Calculated properties

Crystal; Symmetry; Case; Functional; Remark; Volume [Å³ per atom]; expt.
C14H8O2; P21/c; at 0.5 GPa; rVV10; -; 9; C14H8O2 (P21/c) at ambient pressure: volume 9.93 Å³/atom (260 K, diffraction)
orthorhombic Ru2CoAgAl6; Amm2; -; r²SCAN+rVV10; -; 14; -
cubic HoAl2; Fd-3m; -; MACE-MPA-0 (machine-learned potential); not the ground state; 20; -
Ru2CoPt4Cu; P4/mmm; -1% biaxial strain in the (001) plane; rVV10; -; 15; -
hexagonal ordered GaTe0.25Se0.75; P63mc; +0.5% uniaxial deformation along [1-100]; DFT-LDA; -; 25; -
rhombohedral YNi4GaAl2; R-3m; -; HSE06 hybrid DFT; -; 14; -
Ca2HfBiO6; R3; +3% uniaxial strain along [1-100]; DFT (PBEsol); -; 14; -
rhombohedral Re3PtS4Te4; R3m; -; r2SCAN meta-GGA; -; 23; -
CsKNa2Te2; P21/m; -; MACE-MPA-0 (machine-learned potential); -; 38; -
HfNb3In2; P1; -3% biaxial strain in the (001) plane; SevenNet-l3i5 (machine-learned potential); -; 20; -
trigonal In4NAs3; P3m1; -; HSE06 hybrid DFT; -; 25; -
tetragonal LaIr2AsSi; I4mm; -; r2SCAN meta-GGA; -; 18; -
trigonal TiV3In2Ge2; P3m1; -; HSE06 hybrid DFT; -; 18; -
hexagonal Nb2Cr3N5; P-6m2; -; PET-OMat-S (machine-learned potential); -; 9; -
monoclinic Mn3IrRhS8; Cm; under 4 GPa pressure; CHGNet 0.3.0 (machine-learned potential); -; 16; -
monoclinic ordered WGe0.5Sn1.5; Cm; -; r2SCAN meta-GGA; -; 18; -
Ge10SiC; Cm; -; r2SCAN meta-GGA; -; 21; -
rhombohedral Sn3Te4; R-3m; (0001) biaxial strain, ε = +0.75%; DFT-LDA; -; 31; -
cubic DyCuPb; F-43m; -; MACE-MPA-0 (machine-learned potential); -; 24; -
Ga3Al4P6As; R3m; +1.2% biaxial strain in the (0001) plane; MACE-MPA-0 (machine-learned potential); -; 22; -
orthorhombic PtCuAl2; Imm2; -; r2SCAN meta-GGA; -; 14; -
monoclinic ordered Sn0.25Ge0.75P; Pm; -; r²SCAN+D3(BJ); -; 23; -
rhombohedral Cu3Pb; R-3m; -; EAM (force field); -; 15; -
tetragonal NaO4Cl; P42/nmc; -; MACE-MPA-0 (machine-learned potential); -; 15; NaO4Cl (Cmcm): volume 13.58 Å³/atom (diffraction)